Calculated properties

TiNbO4 (I-4m2), +1.5% uniaxial strain along [100] by MACE-MPA-0 (machine-learned potential) => volume 13 Å³ per atom
Cr3FeO6 (R3) by DFT (PBEsol) => largest spin moment on one atom 3.993 μB
CdAg2Sn (Fm-3m, No. 225) by DFT (PBEsol) (remark: without LO-TO splitting) => top optical phonon 107 cm⁻¹
rutile SnO2 by GW (G₀W₀@PBE) => computed smallest direct gap 2.476 eV [lab value: band gap = 3.6 eV (bulk)]
RbOH (Cmcm, No. 63), [010], [001] shear strain component = +4.5% by HSE06@PBE => computed band gap 4.9 eV
AlIn3O6 (R3, No. 146), using the Ti3AlO6 cell parameters by DFT (PBEsol) => computed band gap 2.7 eV
CuSn3O4 (Fmm2) by r2SCAN+rVV10 => net moment 0.0 μB per atom
L12 Fe3Pt, external pressure of 9 GPa by DFT (PBE) => density of states within about 0.2 eV of the Fermi level 1.087 states/eV per atom, spin polarisation near the Fermi level -47.17 %, largest spin moment on one atom 2.632 μB [lab value: Fe3Pt (Pm-3m) at ambient pressure: ordered moment = 2.7 μB (for Fe)]
TaW2CN2 (P-6m2, No. 187) by PET-OMAD-S (machine-learned potential) => elastic constant C44 207.0 GPa, Poisson's ratio (Hill average) 0.259, longitudinal speed of sound in a polycrystal 6.358 km/s, transverse speed of sound in a polycrystal 3.627 km/s, elastic Debye temperature 550.9 K
Pt2NiCd (C2/m, No. 12), (010) biaxial strain, ε = +0.5% by MACE-MPA-0 (machine-learned potential) => energy relative to the unstrained cell 0.598 meV/atom, mean in-plane stress, positive in tension 1.242 GPa
Sn3Hf3P5N3 (P-6, No. 174) by DFT (r2SCAN) => energy of formation -0.4 eV per atom
GaAlSb2 (R3m, No. 160), (0001) biaxial strain, ε = +2.4% by PET-OMAD-S (machine-learned potential) => energy relative to the unstrained cell 10.85 meV/atom, mean in-plane stress, positive in tension 2.450 GPa